First-principles data

Calculations on PdAl2 (Fm-3m) with r²SCAN+SOC yield a density of states within about 0.2 eV of the Fermi level of 0.367 states/eV per atom and a mean Fermi velocity of 11.04 10⁵ m/s. Calculations on Cs2Li2MgZnS4 (C222) with HSE yield an energy of formation of -1.39 eV per atom. With HSE, we obtain for VP4 (C2/c) (-2.4% biaxial strain in the (100) plane) a lowest optical phonon at the zone centre (negative if imaginary) of 108.9 cm⁻¹. Calculations on CaLaNiCu (Amm2) (-4.5% uniaxial strain along [001]) with r²SCAN yield a lowest optical phonon at the zone centre (negative if imaginary) of 76.72 cm⁻¹. Calculations on Cd3MgSe4 (R3m) with PET-OMat-S (machine-learned potential) yield an energy of formation of -0.78 eV per atom. With SevenNet-0 (machine-learned potential), we obtain for Ta2AsP (Imm2) an energy of formation of -0.68 eV per atom. Calculations on SiSe2F5 (C2/m) with r²SCAN+D3(BJ) yield a volume of 15.6 Å³ per atom. With rVV10, we obtain for LiYBr4 (C2/m) (remark: without LO-TO splitting) a top optical phonon of 256 cm⁻¹. Calculations on MoTa2VC2 (Pm) with r²SCAN-L yield a density of states within about 0.2 eV of the Fermi level of 0.449 states/eV per atom. Calculations on Cu3AsSe4 (P-43m) (pressurized to 1 GPa) with GGA-PBEsol yield a volume of 20.7 Å³ per atom. With r²SCAN, we obtain for Cs2SeI4 (I4/mmm) ((001) biaxial strain, ε = +1.2%) a strain normal to the (001) plane of -0.993 %. With vdW-DF, we obtain for zinc-blende magnesium telluride (-1.2% [110] uniaxial strain) a computed smallest direct gap of 2.492 eV. In the lab, unstrained MgTe (F-43m) shows a band gap of 3.5 eV (quoted in the Experimental column of Table 1). Calculations on PtAg5 (P4/mmm) with DFT-LDA yield a density of states within about 0.2 eV of the Fermi level of 0.354 states/eV per atom. With MS-PBEl, we obtain for TaMoZnPt (Pmmm) a volume of 15.3 Å³ per atom. Calculations on Ti2WIn (P4/mmm) (+2% [110] uniaxial strain) with GGA-PBEsol yield a volume of 17.1 Å³ per atom. Calculations on CdRhNiHg (F-43m) with MACE-MPA-0 (machine-learned potential) yield a lowest optical phonon at the zone centre (negative if imaginary) of 116.2 cm⁻¹. With HSEsol, we obtain for Rb2Te5 (C2/m) (fixed Cs2Te5 cell) a computed smallest direct gap of 1.299 eV. With DFT-LDA, we obtain for Al2SiTe (I-42d) (+2.25% [001]/[100] shear strain) an energy relative to the unstrained cell of 1.545 meV/atom and a shear stress of 0.860 GPa. With GGA-PBEsol, we obtain for Li7TaO6 (R3) ((0001) biaxial strain, ε = -2.4%) (remark: without LO-TO splitting) a top optical phonon of 764 cm⁻¹. With GGA-PBEsol, we obtain for SiGeSe4O12 (P-1) (remark: doubtful) a mean electron mass of 1.31 electron masses. Calculations on MgLi2SnSe4 (I-4) with r²SCAN yield a density of 3.799 g/cm³, a mean distance to the nearest neighbour of 2.550 Å, a lattice constant a of 5.981 Å, a lattice constant c of 11.55 Å and a mean distance from Li to its 4 nearest neighbours of 2.566 Å. In experiments on MgLi2SnSe4 (orthorhombic), the density is 3.867 g/cm³ (calculated from X-ray cell). With HSE03, we obtain for BaAuInGe2 (I-4m2) (fixed BaAuAgGe2 cell) a computed band gap of 0.00 eV. Calculations on TiAu2Cu (P4mm) with MS-PBEl (remark: doubtful: it includes the strain energy of another functional's geometry) yield an energy of formation of -0.27 eV per atom. Calculations on rutile ruthenia with revTPSS yield an energy of formation of -0.96 eV per atom. As measured, it has a formation enthalpy of -72.8 kcal/mol, or -1.05 eV/atom (298 K).